First-principles data

Task: estimate the LDA result for β-Co.
Answer: elastic stiffness c12 214.1 GPa, elastic stiffness c44 179.2 GPa, highest spin magnetic moment among all atomic sites 1.511 Bohr magnetons, ν_VRH 0.295, polycrystalline P-wave velocity 6.621 km/s and aggregate shear-wave velocity V_S 3.568 km/s
Experiment gives it a C12 of 160 GPa (298 K), a C44 of 92 GPa (298 K) and a Poisson's ratio of 0.337 (β (fcc), 298 K). Experiment gives Co (P63/mmc) a longitudinal speed of sound of 5.732 km/s and a transverse speed of sound of 3.04 km/s (polycrystal). Experiment gives Co (cubic close-packed (fcc), nanocrystalline, Fm-3m) an ordered moment of 1.8 μB (film, 21.6 nm, for Co, 300 K, SQUID magnetometry).

Q: What does LDA give for Ni in Fm-3m?
A: The elastic stiffness c12 is 213.3 GPa, the elastic stiffness c44 is 156.7 GPa, the highest spin magnetic moment among all atomic sites is 0.618 Bohr magnetons, the ν_VRH is 0.310, the polycrystalline P-wave velocity is 6.508 km/s and the aggregate shear-wave velocity V_S is 3.415 km/s.
Experiment gives it a C12 of 147.3 GPa (single crystal, 293 K, adiabatic), a C44 of 118 GPa (fcc, single crystal, 298 K), an ordered moment of 0.6 μB (fcc, for Ni, 0 K, neutron diffraction), a Poisson's ratio of 0.31 (polycrystal, 295 K), a longitudinal speed of sound of 6030 m/s and a transverse speed of sound of 3078 m/s (293 K, unmagnetized, hard).

Q: What does r²SCAN give for half-Heusler MnPdSb in F-43m, cubic?
A: The elastic stiffness c12 is 90.07 GPa, the elastic stiffness c44 is 40.15 GPa, the highest spin magnetic moment among all atomic sites is 4.187 Bohr magnetons, the ν_VRH is 0.368, the polycrystalline P-wave velocity is 4.255 km/s and the aggregate shear-wave velocity V_S is 1.944 km/s.
Experiment gives MnPdSb (F-43m) an ordered moment of 3.95 μB (for Mn, XMCD sum rules).

Q: What does GGA-PBEsol give for cubic RhRuZn2 in Fm-3m, cubic?
A: The elastic stiffness c12 is 184.7 GPa, the elastic stiffness c44 is 128.6 GPa, the highest spin magnetic moment among all atomic sites is 0.542 Bohr magnetons, the ν_VRH is 0.343, the polycrystalline P-wave velocity is 5.343 km/s and the aggregate shear-wave velocity V_S is 2.612 km/s.

Task: estimate the GGA-PBEsol result for Ru2FeSn in Fm-3m.
Answer: elastic stiffness c12 177.1 GPa, elastic stiffness c44 116.3 GPa, highest spin magnetic moment among all atomic sites 3.066 Bohr magnetons, ν_VRH 0.314, polycrystalline P-wave velocity 5.718 km/s and aggregate shear-wave velocity V_S 2.980 km/s
Experiment gives it an ordered moment of 3.16 μB (for Fe, at 15 K, by neutron diffraction, on a powder).

Q: What does GGA-PBEsol give for cubic FeRu2Ta in Fm-3m, cubic?
A: The elastic stiffness c12 is 199.5 GPa, the elastic stiffness c44 is 126.5 GPa, the highest spin magnetic moment among all atomic sites is 3.170 Bohr magnetons, the ν_VRH is 0.314, the polycrystalline P-wave velocity is 5.629 km/s and the aggregate shear-wave velocity V_S is 2.932 km/s.

Q: What does GGA-PBEsol give for L21 Co2GaMn?
A: The elastic stiffness c12 is 194.1 GPa, the elastic stiffness c44 is 159.8 GPa, the highest spin magnetic moment among all atomic sites is 2.574 Bohr magnetons, the ν_VRH is 0.314, the polycrystalline P-wave velocity is 6.255 km/s and the aggregate shear-wave velocity V_S is 3.257 km/s.
In the lab, it shows an ordered moment of 3 μB (L21, for Mn).

Task: estimate the GGA-PBEsol result for bcc Fe in Im-3m, cubic.
Answer: elastic stiffness c12 174.8 GPa, elastic stiffness c44 124.6 GPa and highest spin magnetic moment among all atomic sites 2.102 Bohr magnetons
Experimentally, Fe (Im-3m) has a C12 of 135 GPa (α, single crystal, 298 K), a C44 of 116.4 GPa (α, single crystal) and an ordered moment of 2.18 μB (for Fe, spin moment, 3d plus 4s, neutron diffraction).

Q: What does GGA-PBEsol give for tetragonal CoNb2Ru in P4/mmm, tetragonal (remark: not the ground state)?
A: The elastic stiffness c12 is 173.9 GPa, the elastic stiffness c13 is 214.5 GPa, the elastic stiffness c33 is 277.0 GPa, the elastic stiffness c44 is 54.51 GPa, the highest spin magnetic moment among all atomic sites is 1.204 Bohr magnetons and the ν_VRH is 0.402.

Q: What does r²SCAN give for tetragonal HgMn in P4/mmm, tetragonal (keeping the PdHg lattice)?
A: The elastic stiffness c12 is 65.56 GPa, the elastic stiffness c13 is 95.10 GPa, the elastic stiffness c33 is 116.0 GPa, the elastic stiffness c44 is 53.16 GPa, the highest spin magnetic moment among all atomic sites is 4.044 Bohr magnetons and the ν_VRH is 0.352.
In experiments on unstrained HgMn (Pm-3m), the ordered moment is 3.7 μB (powder, for Mn, neutron diffraction).

Q: What does GGA-PBE give for tetragonal GeO2 (remark: doubtful)?
A: The elastic stiffness c12 is 139.5 GPa.
In experiments on GeO2 (P42/mnm), the C12 is 188.2 GPa (rutile structure, 298 K).

Task: estimate the GGA-PBE result for cubic Al2CoPt in Fm-3m, cubic.
Answer: elastic stiffness c12 141.6 GPa, elastic stiffness c44 103.6 GPa, highest spin magnetic moment among all atomic sites 1.020 Bohr magnetons, ν_VRH 0.307, polycrystalline P-wave velocity 5.383 km/s and aggregate shear-wave velocity V_S 2.839 km/s

Q: What does r²SCAN give for CuAu-I-type MnPt (remark: not the ground state)?
A: The elastic stiffness c12 is 101.5 GPa, the elastic stiffness c13 is 156.4 GPa, the elastic stiffness c33 is 239.4 GPa, the elastic stiffness c44 is 108.7 GPa, the highest spin magnetic moment among all atomic sites is 4.091 Bohr magnetons and the ν_VRH is 0.307.
Experimentally, it has an ordered moment of 4.3 μB (tetragonal, for Mn, 290 K).

Q: What does LDA give for VPt3 in Pm-3m?
A: The elastic stiffness c12 is 229.6 GPa, the elastic stiffness c44 is 161.5 GPa, the highest spin magnetic moment among all atomic sites is 1.264 Bohr magnetons, the ν_VRH is 0.306, the polycrystalline P-wave velocity is 5.015 km/s and the aggregate shear-wave velocity V_S is 2.653 km/s.
Measurements on VPt3 (phase not stated) find an ordered moment of 1 μB (for V, 1.7 K, atomically ordered).

Q: What does GGA-PBEsol give for VFe in Pm-3m?
A: The elastic stiffness c12 is 203.7 GPa, the elastic stiffness c44 is 73.86 GPa and the highest spin magnetic moment among all atomic sites is 0.925 Bohr magnetons.
In experiments on it, the ordered moment is 1.14 μB (CsCl type, ordered, for Fe, approximate, derived from sublattice moments of 80% ordered sample).

Task: estimate the LDA result for cubic Fe3Zn in Pm-3m, cubic (keeping the Fe3Ag lattice).
Answer: elastic stiffness c12 86.83 GPa, elastic stiffness c44 100.2 GPa, highest spin magnetic moment among all atomic sites 2.237 Bohr magnetons and ν_VRH 0.294